Simulation summary

Calculations on GeSiN2 (space group R3m) with rSCAN yield a CBM effective mass of 0.48 m0.
With RPBE, we obtain for cubic SrTiO3 (space group Pm-3m) a CBM effective mass of 0.58 m0. Measurements on it find an electron mass of 1.8 mₑ (roughly, a density-of-states mass, at light doping, below 9 K, from the electronic specific heat, on Nb-doped single crystals).
With PBE, we obtain for PbSrTi2O6 (space group Amm2) a CBM effective mass of 0.72 m0.
With mBJ, we obtain for luzonite Ga3AlAs4 (space group P-43m) a CBM effective mass of 0.11 m0.
Calculations on cesium calcium hydride (space group Pm-3m) (+1% isotropic strain within the (111) plane) with LDA yield a CBM effective mass of 0.42 m0.
With PBEsol, we obtain for TaNb2VO10 (space group P-4) (-2.4% isotropic strain within the (001) plane) (remark: doubtful) a CBM effective mass of 1.20 m0.
Calculations on SiGe (space group Cm) (+0.8% [010] uniaxial strain) with GFN1-xTB (tight binding) (remark: doubtful) yield a CBM effective mass of 0.32 m0.
Calculations on Pb2HfZrO6 (space group Pmm2) with PBEsol yield a CBM effective mass of 0.32 m0.
With vdW-DF-C09, we obtain for Sr2SnZrO6 (space group Amm2) (at 2 GPa) a CBM effective mass of 0.31 m0.
Calculations on CuPt-ordered InGaP2 (+1.5% biaxial strain parallel to (0001), zero out-of-plane strain) with mBJ yield a CBM effective mass of 0.13 m0. Experimentally, InGaP2 (partially ordered, R3m) has an electron mass of 0.08 m_e (film, from linear shift of interface free-electron to acceptor line in GaAs/InGaP2 heterostructure, magneto-photoluminescence).
Calculations on YNbO4 (space group P-4m2) with PBEsol (remark: doubtful) yield a CBM effective mass of 0.60 m0.
Calculations on BaPbZr2O6 (space group I4mm) with PBEsol yield a CBM effective mass of 0.57 m0.